r²SCAN predicts that Nb2Ta2AsP3 in #25 (+2.4% axial strain along [100] at fixed cross-section) has a strain energy per atom of 9.560 meV/atom and a uniaxial stress (tension positive) of 7.834 GPa.
HSE06@PBE predicts that HfGaN2F in #187 has a calculated VBM–CBM gap of 2.66 eV.
PET-OMat-S (machine-learned potential) gives HgSnS2 in #115 a formation energy from the elements of -0.13 eV per atom.
r²SCAN gives AlScO3 in #12 (remark: doubtful) a directional harmonic mean hole mass ⟨1/m_h*⟩⁻¹ of 2.397 m0.
r²SCAN gives Ni2Co3Fe3 in #47 (at 6 gigapascals) a DOS within ~0.2 eV of E_F of 0.712 states/eV per atom, a DOS spin polarization near E_F of -62.77 % and a maximum site-projected spin moment of 2.813 Bohr magnetons.
PBE gives Fe2TiC in #225 (remark: doubtful: it includes the strain energy of another functional's geometry) a formation energy from the elements of 0.53 eV per atom.
vdW-DF2 gives Ag3Sb in #187 (-2% isotropic strain within the (0001) plane) an atomic volume of 23.2 A^3/atom. Experiment gives unstrained Ag3Sb (Pmm2) a volume of 18.69 Å³/atom (diffraction).
PET-MAD-S 1.6 (machine-learned potential) gives NaLuSSe in #109 (+1.5% uniaxial strain parallel to [110]) an atomic volume of 22.6 A^3/atom.
PBE gives Bi2SnTe4 in #119 (-1% uniaxial strain parallel to [001]) a lattice parameter a of 6.325 Å, a c-axis length of 12.45 Å, a ρ of 6.983 g cm⁻³, an average nearest-neighbor distance of 3.127 Å, a shortest center-to-vertex distance in the Bi coordination polyhedron of 3.114 Å and a largest Bi–ligand distance in the first coordination shell of 3.163 Å. Measurements on unstrained Bi2SnTe4 (trigonal, R-3m) find a density of 7.49 g/cm³ (calculated from lattice parameters).
LAK predicts that GaNiPdCu in #216 has a DOS within ~0.2 eV of E_F of 0.523 states/eV per atom and an average Fermi velocity of 5.705 10⁵ m/s.
LDA predicts that TiAl2 in Cmmm (+2% uniaxial strain along [010]) has a DOS within ~0.2 eV of E_F of 0.441 states/eV per atom, a strain energy per atom of 3.476 meV/atom and a uniaxial stress (tension positive) of 3.879 GPa.
GFN1-xTB (tight binding) gives SiGe in Pmna (+3% shear strain between [100] and [010]) a strain energy per atom of 1.991 meV/atom and a shear stress of 0.914 GPa.
HSE06@PBE predicts that Zn8S7Te in #156 has a calculated direct band gap of 0.994 eV.
MACE-MPA-0 (machine-learned potential) gives hexagonal Mg2Ni in P6222 (+1% biaxial strain in the (11-20) plane, other dimensions held) a strain energy per atom of 1.580 meV/atom and an average in-plane stress (tensile positive) of 1.430 GPa.
r²SCAN gives InGa3P3Sb in Pmm2 (-2.4% uniaxial strain along [100]) a DOS within ~0.2 eV of E_F of 0.022 states/eV per atom.
RPBE gives InGaTe2 in P4/mmm a lowest ω_opt(Γ) (< 0 if imaginary) of -44.32 cm-1.
PBE gives SnZnO3 in #161 an atomic volume of 11.8 A^3/atom.
PBEsol gives ZrVN2Cl in #22 a formation energy from the elements of -0.94 eV per atom.
r²SCAN predicts that YScAl2O6 in P-3m1 has a formation energy from the elements of -3.58 eV per atom.
r²SCAN predicts that rock-salt YP has a ρ of 4.342 g cm⁻³, an average nearest-neighbor distance of 2.841 Å, a lattice parameter a of 5.681 Å and an average distance from the P site to its 6 nearest neighbors of 2.841 Å. As measured, it has a density of 4.32 g/cm³ (X-ray) and a = 5.661 Å (X-ray diffraction).
LDA gives ZrN in #194 ([11-20], [0001] shear strain component = +1.5%) a DOS within ~0.2 eV of E_F of 0.272 states/eV per atom, a strain energy per atom of 1.061 meV/atom and a shear stress of 2.002 GPa.
r²SCAN gives FeYSi in #129 (remark: doubtful: it includes the strain energy of another functional's geometry) a formation energy from the elements of -0.51 eV per atom.
GW (G0W0@PBEsol) gives Be4TeO7 in F-43m a calculated direct band gap of 4.068 eV.
HSE06@PBE gives yavapaiite-type BaGeP2O8 (-3% uniaxial strain parallel to [100]) a calculated direct band gap of 6.543 eV.